Computed values

We ran hybrid DFT (HSE06) on Ga2LuAlS6 (R3) and found that its calculated bandgap energy is 2.08 eV. When KSrHgSb (F-43m) is calculated with hybrid DFT (HSE06), the calculated bandgap energy is 1.36 eV. When Sc2CoIn (P4/mmm) (under biaxial strain of -1% in the (100) plane) is calculated with hybrid DFT (HSE06), the calculated bandgap energy is 0.00 eV. We ran TPSSh on LaFClI (R3m) (under biaxial strain of +1.5% in the (0001) plane) and found that its calculated bandgap energy is 4.09 eV. When Cu2ZnGeTe2Se2 (P1) is calculated with hybrid DFT (HSE06), the calculated bandgap energy is 0.86 eV. When W3Pt6Co2Cu (Cmmm) is calculated with DFT (r2SCAN), the calculated bandgap energy is 0.00 eV. We ran GW (G0W0 from r2SCAN) on InScO3 (R3c) and found that its calculated bandgap energy is 4.50 eV. When Mg2SeTe (I-42d) is calculated with hybrid DFT (HSE06), the calculated bandgap energy is 3.22 eV. When AgInTe2 (I-42d) (+2.25% uniaxial strain along [110], other dimensions held) is calculated with hybrid DFT (HSE06), the calculated bandgap energy is 0.93 eV. In experiments on unstrained AgInTe2 (chalcopyrite, I-42d), the band gap is 0.95 eV. When BaCu4As2 (Cmmm) (-1.2% biaxial strain in the (100) plane) is calculated with HSE12s+SOC, the calculated bandgap energy is 0.00 eV. When V2Fe (Fddd) is calculated with HSE03, the calculated bandgap energy is 0.00 eV. We ran DD-RSH-CAM on Cs2Zn2SnTe4 (C2/m) (on the lattice of Cs2Cd2SnTe4) and found that its calculated bandgap energy is 1.34 eV. We ran evGW@r2SCAN on SiTe (Cmc2_1) (under biaxial strain of -2% in the (010) plane) and found that its calculated bandgap energy is 1.17 eV. In the lab, unstrained SiTe (amorphous) shows an optical gap of 1.24 eV (mobility edge to mobility edge transition, pump-probe reflectivity). We ran DFT-PBEsol on TaTi2 (Cmmm) and found that its calculated bandgap energy is 0.00 eV. When Ag2CdSnS2Se2 (Fmm2) is calculated with r2SCANh, the calculated bandgap energy is 0.88 eV. We ran HISS on YNi3Au2 (P6/mmm) and found that its calculated bandgap energy is 0.00 eV. We ran DFT-PBEsol on Hf2Zr2CN3 (Cmmm) and found that its calculated bandgap energy is 0.00 eV. We ran rVV10 on Hf4S5Se3 (Pm) and found that its calculated bandgap energy is 0.68 eV. We ran DFT (LDA) on In2P2S2Te5Se (P1) (uniaxial strain ∥ [010]: +1%, transverse dimensions constant) and found that its calculated bandgap energy is 0.67 eV. We ran DFT (r2SCAN) on HfIrCuAl (Imm2) and found that its calculated bandgap energy is 0.00 eV. We ran hybrid DFT (HSE06) on GaAl2N3 (P-3m1) (at 12 GPa) and found that its calculated bandgap energy is 4.69 eV. In the lab, GaAl2N3 (alloy, P63mc) shows a band gap of 4.87 eV (film, optical transmittance and reflectance). When Mo3PtSe8 (R-3) is calculated with PBEsol+DMFT, the calculated bandgap energy is 0.00 eV. When AcInSe2 (P2_1/m) (keeping the AcInTe2 lattice) is calculated with DFT (r2SCAN), the calculated bandgap energy is 1.70 eV. We ran hybrid DFT (HSE06) on FeNi2HgN (P4/mmm) (remark: doubtful) and found that its calculated bandgap energy is 0.00 eV.